Task: estimate the PBE result for ZrNbVB6 in P6mm.
Answer: formation energy from the elements -0.81 eV per atom

Q: What does r2SCAN+U give for BaMnTc2O6 in Pmc21?
A: The formation energy from the elements is -2.08 eV per atom.

Task: estimate the r2SCAN+U result for Ga2Cr3O8 in C2/m.
Answer: formation energy from the elements -2.24 eV per atom

Q: What does r2SCAN give for Sc5Ga3 in Cmmm?
A: The formation energy from the elements is -0.49 eV per atom.
Experiment gives Sc5Ga3 (P63/mcm) a formation enthalpy of -475.2 kJ/mol, or -0.6156 eV/atom (powder, 298 K, direct synthesis calorimetry).

Q: What does r2SCAN give for CaZrTeO6 in P321?
A: The formation energy from the elements is -2.52 eV per atom.

Task: estimate the r2SCAN+rVV10 result for KTaF6 in F-43m.
Answer: formation energy from the elements -3.45 eV per atom

Q: What does r2SCAN+U give for PbFe2O4 in P6322?
A: The formation energy from the elements is -1.45 eV per atom.

Q: What does r2SCAN give for MnFe2GaO4(OH)4 in P21?
A: The formation energy from the elements is -1.55 eV per atom.

Q: What does PBE give for LuIr3Ge2 in P6/mmm?
A: The formation energy from the elements is -0.53 eV per atom.

Q: What does r2SCAN give for CrFeNi2 in P42/mmc?
A: The formation energy from the elements is 0.00 eV per atom.

Q: What does PBE give for InCr5Te8 in C2/m?
A: The formation energy from the elements is -0.18 eV per atom.

Task: estimate the r2SCAN result for MnNi2Al3 in P-3m1.
Answer: formation energy from the elements -0.50 eV per atom

Q: What does r2SCAN give for Cs2NiSb2 in I4/m?
A: The formation energy from the elements is -0.36 eV per atom.

Task: estimate the PBE+U result for orthorhombic Na2CrO4.
Answer: formation energy from the elements -2.02 eV per atom
Experimentally, it has a formation enthalpy of -1334 kJ/mol (298 K).

Q: What does r2SCAN give for Na2PdF4 in P21/c?
A: The formation energy from the elements is -2.33 eV per atom.

Q: What does PBE give for ZrBH in R-3m?
A: The formation energy from the elements is -0.78 eV per atom.

Q: What does r2SCAN+rVV10 give for Ti2Br3F3 in Amm2?
A: The formation energy from the elements is -2.51 eV per atom.

Q: What does r2SCAN give for ScRhIrSi2 in P4/nmm?
A: The formation energy from the elements is -1.07 eV per atom.

Task: estimate the r2SCAN result for RbCdZrF7 in P21/m.
Answer: formation energy from the elements -3.39 eV per atom

Task: estimate the HSE06+D3 result for KO2H3 in P21/c.
Answer: formation energy from the elements -1.31 eV per atom
Experimentally, KO2H3 (phase not stated) has a formation enthalpy of -1.298 eV/atom (298 K).

Q: What does r2SCAN+U give for WO(PO4) in Pna21?
A: The formation energy from the elements is -2.32 eV per atom.

Q: What does PBE give for Cs3TaTe4 in Cmc21?
A: The formation energy from the elements is -0.84 eV per atom.

Task: estimate the r2SCAN result for UAs in R-3m.
Answer: formation energy from the elements -1.20 eV per atom
In experiments on UAs (Fm-3m), the formation enthalpy is -234.3 kJ/mol (298.15 K, National Bureau of Standards selected thermochemical value).

Q: What does PBE give for CoRh2Te4 in C2/m?
A: The formation energy from the elements is -0.28 eV per atom.

Task: estimate the r2SCAN+rVV10 result for Rb4Ru3Cl12 in R-3m.
Answer: formation energy from the elements -1.49 eV per atom

Q: What does r2SCAN give for GdHfOs4 in F-43m?
A: The formation energy from the elements is -0.24 eV per atom.

Task: estimate the r2SCAN result for ErNiSi2 in Cmcm.
Answer: formation energy from the elements -0.86 eV per atom

Q: What does r2SCAN give for NaInSn2 in P212121?
A: The formation energy from the elements is -0.20 eV per atom.

Q: What does PBE give for Ga2TeSe2 in Cc (no spin)?
A: The formation energy from the elements is -0.48 eV per atom.

Q: What does r2SCAN give for LiCrN2 in I-42d?
A: The formation energy from the elements is -0.60 eV per atom.

Task: estimate the r2SCAN+rVV10 result for K2AuBi in P-3m1.
Answer: formation energy from the elements -0.33 eV per atom

Q: What does r2SCAN give for ThPtC6 in P-3m1?
A: The formation energy from the elements is -0.24 eV per atom.